Computed values

In experiments on BeCl2 (Ibam), the volume is 22.58 Å³/atom (diffraction). When α-BeCl$_{2}$ is calculated with PET-MAD-S 1.6+D3(BJ) (machine-learned potential), the volume is 22 Å³ per atom.
When Zr$_{2}$S (P6$_{3}$/mmc) (-1.5% [0001] uniaxial strain) is calculated with WC, the density of states within about 0.2 eV of the Fermi level is 0.399 states/eV per atom.
When Ga$_{2}$AlBAs$_{4}$ (R3m) is calculated with PBEsol, the elastic constant C44 is 42.00 GPa, the Poisson's ratio (Hill average) is 0.254, the Vickers hardness (empirical estimate) is 7.014 GPa, the longitudinal speed of sound in a polycrystal is 5.384 km/s, the transverse speed of sound in a polycrystal is 3.094 km/s and the elastic Debye temperature is 374.4 K.
We ran HSE06 on RbIrF$_{6}$ (R-3m) and found that its formation energy is -2.0 eV per atom.
When MoHgInF6 (P312) (on the lattice of MoZnInF6) is calculated with PBEsol (remark: without LO-TO splitting), the highest zone-center phonon frequency is 456 cm⁻¹.
When Sc3Rh2Ag (P4/mmm) is calculated with MACE-MPA-0 (machine-learned potential), the lowest optical phonon at the zone centre (negative if imaginary) is 71.96 cm⁻¹.
We ran TPSS on SrLa$_{2}$YRu (P4/mmm) and found that its density of states within about 0.2 eV of the Fermi level is 1.066 states/eV per atom.
We ran PBEsol on Zn2GaAl2 (P2/m) (remark: doubtful: it relaxed to a cell whose proportions differ from the given one's by over 8%; without LO-TO splitting) and found that its highest zone-center phonon frequency is 243 cm⁻¹.
We ran PET-MAD-S 1.6 (machine-learned potential) on BiTeF (P6$_{3}$mc) ((0001) in-plane biaxial strain of -2%) and found that its lowest optical phonon at the zone centre (negative if imaginary) is 12.57 cm⁻¹.
We ran HSE06+BSE on CNH$_{6}$F (R3m) and found that its binding energy of the lowest direct exciton is 2.002 eV, its energy of the lowest bright exciton is 6.483 eV and its refractive index at 589 nm with excitons is 1.500.
When CsSiO6I (P312) is calculated with PBE0+SOC, the lowest optical phonon at the zone centre (negative if imaginary) is 52.37 cm⁻¹.
When MgY$_{2}$Rh$_{2}$ (Immm) is calculated with HSE06 (remark: without LO-TO splitting), the highest zone-center phonon frequency is 321 cm⁻¹.
When SrTi$_{2}$Ir$_{3}$ (P4/mmm) (same cell size and shape as LaTi$_{2}$Ir$_{3}$) is calculated with LAK, the calculated band gap is 0.0 eV.
We ran optB88-vdW on GeSi$_{7}$C$_{2}$ (R3m) ((0001) in-plane biaxial strain of -3%) and found that its density of states within about 0.2 eV of the Fermi level is 0.170 states/eV per atom.
When BaMgS$_{2}$O$_{8}$ (R-3) is calculated with r²SCAN+D3(BJ), the mean electron effective mass is 0.50 electron masses.
We ran PET-OMAD-S (machine-learned potential) on Zn4S3Te (R3m) (-4.5% uniaxial strain along [0001]) and found that its energy relative to the unstrained cell is 14.43 meV/atom and its uniaxial stress, positive in tension is -4.701 GPa.